formula & symmetry & system & theory & remark & result & experiment \\
\hline
CsCl-type ScPt & - & - & r2SCAN+D4 & - & volume per atom 17.6 Å3/atom & volume = 17.45 Å³/atom (diffraction) \\
C15 ScIr$_{2}$ & Fd$\bar{3}$m & - & r2SCAN & - & E$_{coh}$ 6.90 eV/atom & - \\
L12 FePt$_{3}$ & Pm$\bar{3}$m & - & BEEF-vdW & - & heat of formation -0.21 eV/atom & formation enthalpy = -82.6 kJ/mol (give or take 0.024) \\
Cs$_{2}$Ba$_{3}$(P$_{2}$O$_{7}$)$_{2}$ & P2$_{1}$2$_{1}$2$_{1}$ & - & RPBE & - & volume per atom 19.6 Å3/atom & volume = 17.60 Å³/atom (296 K, diffraction) \\
B3 BeTe & - & - & AM05 & - & stiffness matrix element C33 98.4 GPa; stiffness matrix element C44 50.1 GPa; stiffness matrix element C66 50.1 GPa & - \\
zircon-type TbVO$_{4}$ & - & - & HSEsol & 4f levels left out & theoretical energy band gap 4.58 eV & - \\
NaCaB5O6(OH)6·5H2O & P-1 & - & RPBE & - & bulk elastic modulus 18 GPa & - \\
CeSn$_{3}$ & Pm$\bar{3}$m & - & optB88-vdW & - & bulk elastic modulus 58 GPa & bulk modulus = 54 GPa \\
pyrite-type SiAs$_{2}$ & Pa$\bar{3}$ & - & PBEsol & - & a 6.023 Å & a = 6.023 Å (diffraction) \\
rock-salt ZrC & - & - & OFR2 & - & stiffness matrix element C33 490 GPa; stiffness matrix element C44 159 GPa; stiffness matrix element C66 159 GPa & C44 = 159.3 GPa (rock salt, single crystal) \\
bismuthinite (Bi$_{2}$S$_{3}$) & - & - & r2SCAN+D3 & - & highest zone-center phonon frequency with LO-TO splitting 306 cm-1 & - \\
Co3Al2Si3O12 & Ia-3d & - & r2SCAN+rVV10 & - & heat of formation -2.57 eV/atom & - \\
CsH2PO4 & P21/m & - & r2SCAN+D3 & - & a 4.893 Å; unit cell dimension b 6.239 Å; unit cell dimension c 7.784 Å; angle between the a and c axes 107.77 deg & a = 7.907, b = 6.388, c = 4.888 Å (monoclinic, paraelectric room-temperature phase, 300 K, powder X-ray diffraction, on the paper's own axes) \\
Na2Ti3O7 & P21/m & - & revPBE & the highest polar mode's & TO phonon frequency at Γ 856 cm-1 & - \\
tetragonal BiOCl & - & lattice parameters and atomic positions from r2SCAN+rVV10 & DD-r2SCANH with spin-orbit coupling & - & theoretical energy band gap 3.76 eV & band gap = 3.4 eV (optical gap) \\
ferroelectric NaNO$_{2}$ & - & - & RPBE & - & volume per atom 15.4 Å3/atom & volume = 13.00 Å³/atom (30 K, diffraction) \\
M'-type YTaO$_{4}$ & - & - & PBE & - & heat of formation -3.26 eV/atom & formation enthalpy = -2067 kJ/mol (M' monoclinic, powder, 298 K, oxide melt solution calorimetry with literature oxide enthalpies) \\
jamesonite Pb$_{4}$FeSb$_{6}$S$_{14}$ & - & - & HSEsol & - & theoretical E$_{g}$^dir 1.82 eV & - \\
ZnTe & F-43m & - & vdW-DF3-opt2 & - & a 6.126 Å & a = 6.101 Å \\
RhSn2 & I4/mcm & - & HSEsol & - & volume per atom 18.9 Å3/atom & volume = 19.25 Å³/atom (diffraction) \\
InSb & - & - & BEEF-vdW & - & stiffness matrix element C33 49.8 GPa; stiffness matrix element C44 24.0 GPa; stiffness matrix element C66 24.0 GPa & C44 = 31.11 GPa (zinc-blende) \\
A15 Nb3Al & Pm-3n & - & B3LYP & - & a 5.208 Å & a = 5.187 Å (experimental column of Table I) \\
ZrSiO4 & I41/amd & - & LDA & - & ion-clamped dielectric constant 4.16 & electronic permittivity = 3.84 (zircon, above 10^12 Hz) \\
rutile TiO$_{2}$ & P4$_{2}$/mnm & - & revPBE+D3 & - & volume per atom 10.4 Å3/atom & volume = 10.39 Å³/atom (300 K, diffraction) \\
BaV$_{6}$O$_{11}$ & P6$_{3}$/mmc & - & revPBE & - & bulk elastic modulus 173 GPa & - \\
KBiSe2 & R-3m & on the r2SCAN+rVV10 structure & B3LYP & - & theoretical energy band gap 2.15 eV & band gap = 1.09 eV (powder, diffuse reflectance) \\
CsGeB$_{3}$O$_{7}$ & Pna2$_{1}$ & - & optB88-vdW & - & a 9.588 Å; unit cell dimension b 9.728 Å; unit cell dimension c 7.042 Å & a = 9.542, b = 9.823, c = 7.009 Å (293 K, diffraction, on the paper's own axes) \\
otavite (CdCO$_{3}$) & - & - & PBE+D3 & - & volume per atom 11.7 Å3/atom & volume = 11.39 Å³/atom (diffraction) \\
corundum-type Rh$_{2}$O$_{3}$ & - & r²SCAN-relaxed geometry & HSE06 & - & theoretical E$_{g}$^dir 2.71 eV & Rh2O3 (III, Pbca): band gap = 1.2 eV \\
monoclinic B$_{2}$S$_{3}$ & - & - & PBEsol & - & a 4.104 Å; unit cell dimension b 10.774 Å; unit cell dimension c 18.833 Å; angle between the a and c axes 96.48 deg & - \\
orthorhombic CuGeO$_{3}$ & - & - & PBEsol & - & volume per atom 12.3 Å3/atom & volume = 11.95 Å³/atom (diffraction) \\
CuP$_{2}$ & P2$_{1}$/c & - & revPBE & - & theoretical E$_{g}$^dir 0.88 eV & - \\